Simulation summary

Calculations on L10 RhV with RPA@PBEsol (remark: doubtful: it includes the strain energy of another functional's geometry) yield a formation energy of -0.39 eV per atom.
When unstrained ZnP2 (P43212) is measured, the volume is 19.82 Å³/atom (diffraction). With DFT (PBEsol), we obtain for zinc diphosphide (ZnP2) (R3m) ((11-20)-plane biaxial strain: +1%) a volume of 15.6 Å³ per atom.
With PET-OMat-S (machine-learned potential), we obtain for magnesium scandium selenide (MgSc2Se4) (P-42m) a formation energy of -1.36 eV per atom.
With HSE06+D3, we obtain for In3GaTeSe3 (R3m) (-1.6% uniaxial strain along [11-20]) a lattice constant c of 51.91 Å, a density of 5.370 g/cm³, a mean distance to the nearest neighbour of 2.643 Å, a shortest distance from Se to its first shell of neighbours of 2.533 Å, a longest distance from Se to its first shell of neighbours of 2.643 Å and a mean transverse strain of 0.582 %.
With DFT (PBEsol), we obtain for GeO5Sc2 (C2/c) (ε_[010] = +1%, uniaxial) (remark: without LO-TO splitting) a highest zone-center phonon frequency of 816 cm⁻¹.
Calculations on Hg3MgSeTe3 (P3m1) with AK13 yield a calculated band gap of 0.21 eV.
Calculations on CdI3Na (R-3) with vdW-DF2 yield a hole mass (harmonic mean over directions) of 1.304 m_e.
With DFT-LDA, we obtain for CaSe4Sr3 (Pm-3m) (+2.25% [110]/[001] shear strain) an energy relative to the unstrained cell of 1.053 meV/atom and a shear stress of 0.536 GPa.
With r2SCAN meta-GGA, we obtain for As2Co2Lu (I4/mmm) a net magnetic moment of 0.34 μB per atom.
In experiments on C6Mn23 (Fm-3m), the volume is 10.25 Å³/atom (298 K, diffraction). Calculations on C6Mn23 (Fm-3m) with r2SCAN meta-GGA (remark: doubtful) yield a volume of 10.0 Å³ per atom.
Calculations on Co6Hf7 (R-3m) (in the Nb7Co6 lattice) with GAM yield a density of states within about 0.4 eV of the Fermi level of 0.962 states/eV per atom.
With r2SCAN meta-GGA, we obtain for FeNiPt6 (P4/mmm) ((001) biaxial strain, ε∥ = +4.5%, ε⊥ = 0) a net magnetic moment of 0.26 μB per atom.
With rMS-RPBEl, we obtain for Co2In3 (P-3m1) a density of states within about 0.2 eV of the Fermi level of 0.564 states/eV per atom, a spin polarisation near the Fermi level of -43.29 % and a largest spin moment on one atom of 1.104 μB.
Calculations on AgBC4P4 (P-43m) with DFT (PBEsol) yield a formation energy of 1.09 eV per atom.
With r2SCAN meta-GGA, we obtain for CuMo3PtTiW2 (Pm) a density of states within about 0.2 eV of the Fermi level of 0.968 states/eV per atom.
Calculations on BFe6N2 (P-31m) (under 15 GPa pressure) with vdW-DF-cx yield a net magnetic moment of 0.93 μB per atom.